{"compound": "Ca2B2O5", "space_group": "P2_1/c", "method": "DFT-r2SCAN", "atomic volume [Å^3/atom]": 11.9, "expt.": "volume 11.91 Å³/atom (293 K, diffraction)"}